Q: What does HSE06 give for K3BF6 in Fm-3m?
A: The calculated least direct gap is 8.97 eV.

Task: estimate the r²SCAN result for the tin rhenium fluoride SnReF6 in R-3.
Answer: volume 13.1 Å³ per atom

Task: estimate the r²SCAN+rVV10 result for copper(II) tetrachloroaluminate (CuAl2Cl8) in C2/m.
Answer: calculated band gap 1.16 eV

Experimentally, PbF4 (I4/mmm) has a volume of 14.48 Å³/atom (diffraction).
Q: What does PBE give for lead tetrafluoride (PbF4) in I41/a?
A: The volume is 14.2 Å³ per atom.

Measurements on Zn2Mo3O8 (P63mc) find a volume of 11.00 Å³/atom (18 K, diffraction).
Task: estimate the r²SCAN result for the zinc molybdenum oxide Zn2Mo3O8 in R3m.
Answer: volume 11.6 Å³ per atom

Q: What does r²SCAN+rVV10 give for Tl2HgGeSe4 in I-42m?
A: The formation energy is -0.40 eV per atom.

Task: estimate the DD-r²SCANH result for Li2SiF6 in P312.
Answer: calculated band gap 15.60 eV

Task: estimate the r²SCAN result for K3AlSb2O6 in P-3m1.
Answer: density 4.15 g/cm³, energy above competing phases 112 meV/atom and cohesive energy 4.28 eV/atom

Q: What does PBE give for alpha-lithium gallate?
A: The bulk modulus is 124 GPa.

Task: estimate the HSE06 result for Li6NI3 in I4/m.
Answer: calculated least direct gap 3.73 eV

Task: estimate the r²SCAN result for intermetallic Gd2Ni in I4/mcm.
Answer: volume 24.2 Å³ per atom

In the lab, CsAuTe (Pmma) shows a volume of 39.55 Å³/atom (diffraction).
Q: What does HSEsol give for the cesium gold telluride CsAuTe in Pmma?
A: The volume is 39.3 Å³ per atom.

Task: estimate the r²SCAN result for the potassium palladium phosphide KPd2P in P4/nmm.
Answer: volume 23.2 Å³ per atom

Task: estimate the r²SCAN result for BaSrAsI in R3m.
Answer: electronic permittivity by r2SCAN 5.37

Q: What does r²SCAN give for Nb2Re4BeC in Amm2 (no spin)?
A: The shear modulus is 157 GPa and the Young's modulus is 402 GPa.

As measured, (H3O)NaH3IO6 (R3) has a density of 3.22 g/cm³.
Q: What does r²SCAN+rVV10 give for (H3O)NaH3IO6 in R3?
A: The density is 3.34 g/cm³ and the cohesive energy is 3.41 eV/atom.

Task: estimate the HSE06 result for KIOF4 in P4/n.
Answer: calculated band gap 6.97 eV

Task: estimate the r²SCAN result for antiperovskite Mg3AsN in Pm-3m.
Answer: density 3.62 g/cm³, energy above competing phases -35 meV/atom and cohesive energy 3.45 eV/atom

Task: estimate the HSE06 result for the strontium lanthanum tantalum oxide Sr2LaTa3O11 in Immm.
Answer: formation energy -3.21 eV per atom

Task: estimate the r²SCAN+U result for Mn2WMoO6 in P1.
Answer: volume 11.6 Å³ per atom

Task: estimate the PBEsol+DMFT at 600 K with a fixed double counting, paramagnetic result for intermetallic La2CoSn4 in Amm2.
Answer: paramagnet's gap by DMFT 0.0 eV, mass enhancement by DMFT 1.3, electronic heat capacity coefficient γ by DMFT, per formula unit 12.6 mJ/(mol K²), largest instantaneous local moment along one axis by DMFT 1.44 μB and paramagnet's largest lasting local moment along one axis by DMFT 0.4 μB

Task: estimate the r²SCAN+rVV10 result for Rb4CrAsP2 in I4/m.
Answer: largest atomic moment 2.62 μB, magnetisation 0.09 T, size of the spin polarisation at Fermi level 100 % and lead of parallel spins over the best other order 27.5 meV per magnetic atom

Q: What does r²SCAN+rVV10 give for Ag5SbS4Cl2 in Amm2?
A: The density is 5.29 g/cm³, the energy above competing phases is 22 meV/atom and the cohesive energy is 3.13 eV/atom.

Q: What does r²SCAN give for the nickel manganese selenide NiMnSe2 in Pmma?
A: The largest atomic moment is 4.21 μB, the magnetisation is 0.00 T and the lead of parallel spins over the best other order is -94 meV per magnetic atom.

Task: estimate the r²SCAN result for magnesium hexafluorosilicate (MgSiF6) in R-3.
Answer: volume 11.2 Å³ per atom

Q: What does r²SCAN give for the lithium barium phosphide LiBaP in P-6m2?
A: The density is 3.81 g/cm³, the energy above competing phases is 39 meV/atom and the cohesive energy is 3.40 eV/atom.

Q: What does BEEF-vdW give for rock-salt lanthanum arsenide?
A: The density is 5.89 g/cm³ and the states at Fermi level is 0.02 per eV per atom.

Task: estimate the r²SCAN+U with independent particles and HSE06's gap, where absorption reaches 1 per μm result for V2SiO4 in Fd-3m (gap: HSE06, wavelength: 589, thickness: 500).
Answer: photon energy at which absorption reaches 1 per μm 3.11 eV

Q: What does r²SCAN give for the thorium nickel silicide Th3NiSi in Pmc21?
A: The magnetic moment is 0.00 μB per atom.

Task: estimate the PBE result for intermetallic CsPb6 in Fm-3.
Answer: formation energy -0.03 eV per atom

Q: What does r²SCAN+U give for FeBPO4(OH)2 in P3221 (remark: the magnetic order is undecided)?
A: The magnetic moment is 0.36 μB per atom.

Task: estimate the HSE06 result for the cesium thallium gallium fluoride Cs2TlGaF6 in Fm-3m.
Answer: calculated band gap 6.14 eV